First-principles data

Q: What does LDA give for B5PAs3Sb (R3m)?
A: The harmonic mean of the directional hole effective masses is 0.300 mₑ.

Task: estimate the HSE06 result for In3AlSb4 (C2/m, no. 12) (remark: doubtful: it includes the strain energy of another functional's geometry).
Answer: ΔH_f 0.01 eV per atom

Q: What does PBEsol+DMFT give for V_Ti^{0} in Ti2MnIr2CoAl2 (P-4m2, no. 115) (32-atom cell)?
A: The largest persistent d-electron local moment in the paramagnet is 3.331 μ_B and the max. d-shell μ_inst is 3.523 μ_B.

Task: estimate the PBEsol result for SrV2O5 (Pmmn, no. 59) (remark: doubtful: it relaxed to a cell whose proportions differ from the given one's by over 8%).
Answer: maximum atom-resolved spin moment 0.680 μ_B

Task: estimate the HSE06 result for the (10-10) face of Zr3Co2Cu3 (P-62m, no. 189) (17.0 Å film).
Answer: density of states N(E) averaged over approximately E_F ± 0.2 eV 0.611 states/eV per atom

Q: What does LDA give for the (10-11) face of potassium trifluorostannate(II) (R-3, no. 148) (21.4 Å film)?
A: The valence band maximum below the vacuum level is 5.17 eV.

Q: What does PBEsol give for CdAlSbSe (R3m)?
A: The computed minimum direct band gap is 0.398 eV.

Q: What does HISS give for NbMoN2 (Pmma, no. 51)?
A: The density of states N(E) averaged over approximately E_F ± 0.4 eV is 0.339 states/eV per atom.

Q: What does mBEEF give for Li (Im-3m)?
A: The mean atomic volume is 19.5 Å³/atom.
In the lab, it shows a volume of 21.61 Å³/atom (293 K, diffraction).

Q: What does r2SCAN+SOC give for the (110) surface of Zr2TiAu (P4/mmm) (4.4 Å film)?
A: The density of states N(E) averaged over approximately E_F ± 0.2 eV is 1.326 states/eV per atom.

Task: estimate the PBEsol result for the (11-20) face of Hf4AuGaN2 (P-6m2, no. 187) (8.0 Å film).
Answer: E_surf 2.13 J m⁻²

Q: What does PBEsol give for Si_Sb in BiSbTe (Pnma, no. 62) (1 in 8)?
A: The substitution energy E_sub is 0.97 eV.